Calculated properties

We ran PBEsol on TaVO5 in I4mm (on the lattice of TaNbO5) (remark: doubtful: the gap is so narrow that the bands may be crossed or inverted) and found that its computed band gap is 0.03 eV.
When Pd4Pt2Si3 in Amm2 is calculated with PBE, the density of states within about 0.2 eV of the Fermi level is 0.191 states/eV per atom.
When SnAu3 in I4/mmm is calculated with AM05, the density of states within about 0.2 eV of the Fermi level is 0.248 states/eV per atom and the mean Fermi velocity is 9.005 10⁵ m/s.
When Pb2TiSnO6 in Pmm2 (at 8 GPa) is calculated with HSEsol, the computed smallest direct gap is 3.679 eV.
We ran revTPSS on ScBa2Cu3O7 in Pmmm (remark: doubtful) and found that its density of states within about 0.4 eV of the Fermi level is 0.271 states/eV per atom.
When AlBP2 in C2/m is calculated with rev-vdW-DF2, the formation energy is -0.06 eV/atom.
We ran PBEsol on Ba2ZrPbO6 in P4/mmm and found that its electron effective mass is 0.20 m_e.
We ran PBE on SmY2O4Cl in P4/mmm and found that its formation energy is -3.13 eV/atom.
When ZrTiN2O in Cc is calculated with r²SCAN, the electron effective mass is 1.34 m_e.
We ran WC on PbSnSSe in R3m and found that its volume is 33.3 Å³/atom.
We ran PBE on ferroelectric LiTaO3 in R3c (+1.2% biaxial strain in the (0001) plane) and found that its strain normal to the (0001) plane is -0.688 %.
We ran PBE on BaAl2PbO6 in R32 (at 6 GPa) and found that its lattice constant a is 5.401 Å, its lattice constant c is 13.37 Å, its density is 7.295 g/cm³, its mean distance to the nearest neighbour is 2.022 Å, its shortest distance from Pb to its first shell of neighbours is 2.223 Å and its longest distance from Pb to its first shell of neighbours is 2.223 Å.
When ordered In0.5Al1.5O3 in R-3 (constrained to the GaAl3O6 lattice) is calculated with SevenNet-l3i5 (machine-learned potential), the shear modulus (Hill average) is 119.2 GPa, the Young's modulus (Hill average) is 305.5 GPa, the elastic constant C11 is 482.6 GPa, the elastic constant C12 is 197.0 GPa, the elastic constant C13 is 108.1 GPa and the elastic constant C33 is 357.1 GPa.
When Al2NP in P3m1 (at 1.5 GPa) is calculated with LDA, the lattice constant a is 3.431 Å, the lattice constant c is 17.08 Å, the density is 2.830 g/cm³ and the mean distance to the nearest neighbour is 2.021 Å.
We ran SevenNet-l3i5 (machine-learned potential) on CoAuSi2As2 in R3m (remark: doubtful: it relaxed to a cell whose proportions differ from the given one's by over 8%) and found that its formation energy is -0.15 eV/atom.
When ordered Sn0.375Ge0.375Si0.25 in Pmm2 ([010] axis strained uniaxially by +2%) is calculated with PET-OMAD-S (machine-learned potential), the volume is 26.4 Å³/atom.
Experimentally, PbTe (Fm-3m) has a volume of 33.60 Å³/atom (diffraction). We ran CHGNet 0.3.0 (machine-learned potential) on rock-salt lead telluride and found that its volume is 35.5 Å³/atom.
When YAlN2 in R-3m is calculated with LDA (remark: doubtful: the gap is so narrow that the bands may be inverted), the electron effective mass is 0.27 m_e.
When WVS4 in P-6m2 ([1-100] axis strained uniaxially by +0.5%) is calculated with PBE+D3(BJ), the magnetic moment is 0.12 μB/atom.
When TiSnS4 in I-4 ([001] axis strained uniaxially by -3%) is calculated with PBEsol, the volume is 25.1 Å³/atom.
We ran PBEsol on Nd2NiO4 in I4/mmm and found that its formation energy is -2.73 eV/atom.
We ran r²SCAN on InGaSe3 in R32 (constrained to the InGaS3 lattice) and found that its bulk modulus is 139 GPa.
We ran PBE on Cd3Se2Te in P3m1 (+3.6% [1-100]/[11-20] shear strain) and found that its energy relative to the unstrained cell is 2.039 meV/atom and its shear stress is 0.568 GPa.
We ran PBEsol on LaPd2 in P6/mmm ((0001) in-plane biaxial strain of -2%) (remark: doubtful) and found that its energy relative to the unstrained cell is 10.74 meV/atom.